Simulation summary

[DFT (r2SCAN)] NiIr2 (space group Immm): volume = 13.0 Å³ per atom
[hybrid DFT (HSE06)] SbSi6N7 (space group P31c): volume = 11.5 Å³ per atom
[DFT (r2SCAN)] CuNi2Se6 (space group Pbca): volume = 18.5 Å³ per atom
[r2SCAN+rVV10] InAl2AsP2 (space group Cmc21): volume = 22.7 Å³ per atom
[r2SCAN+rVV10] CsNi2Sb2 (space group I4/mmm): volume = 26.6 Å³ per atom
[r2SCANh] CuPt-ordered Ga0.5Al0.5As: volume = 22.7 Å³ per atom
[DFT (r2SCAN)] Ni14CuZn5N4 (space group P4/m): volume = 10.5 Å³ per atom
[hybrid DFT (HSE06)] orthorhombic antiperovskite Sr3SiO, NM calculation: volume = 26.0 Å³ per atom [measured: Sr3SiO (Pnma): volume = 25.54 Å³/atom (diffraction)]
[DFT (r2SCAN)] CoNi2OsIr2Pt4 (space group P4/mmm): volume = 13.7 Å³ per atom
[DFT (r2SCAN)] Hf2SnO6 (space group Pbcn): volume = 12.2 Å³ per atom
[DFT (r2SCAN)] K2Ir2PtGe3 (space group Cmcm): volume = 22.9 Å³ per atom
[DFT (r2SCAN)] Y(BF4)3 (space group Fm-3c): volume = 14.2 Å³ per atom
[r2SCAN+rVV10] Sr2CdS3 (space group Pnma): volume = 25.1 Å³ per atom
[r2SCAN+rVV10] Na2Ba9Sn3O4 (space group Cmmm): volume = 30.3 Å³ per atom
[DFT (r2SCAN)] Sc5Si3 (space group P63/mcm): volume = 19.6 Å³ per atom
[DFT (r2SCAN)] SiB6 (space group R-3m): volume = 9.2 Å³ per atom [measured: SiB6 (Pm-3m): volume = 10.06 Å³/atom (diffraction)]